Computed values

## CsH2N (P2_1/m)
G0W0+BSE results
lowest direct exciton binding energy: 0.848 eV
first bright exciton energy EX: 4.067 eV
RI at 589 nm (incl. excitons): 1.726

## tetragonal BaWO4
G0W0+BSE results
lowest direct exciton binding energy: 2.055 eV
first bright exciton energy EX: 5.835 eV
RI at 589 nm (incl. excitons): 1.845
experimental value: refractive index 1.84

## anhydrite (CaSO4) (Cmcm), -0.8% uniaxial strain along [100]
HSE06+BSE results
lowest direct exciton binding energy: 1.512 eV
first bright exciton energy EX: 7.294 eV
RI at 589 nm (incl. excitons): 1.711
experimental value: unstrained CaSO4 (anhydrite, Cmcm): refractive index 1.575 (at 589 nm, single value)

## AgGaCl3Br (P1), +2% uniaxial strain along [100]
HSE06+BSE results
lowest direct exciton binding energy: 1.265 eV
first bright exciton energy EX: 3.474 eV
RI at 589 nm (incl. excitons): 1.854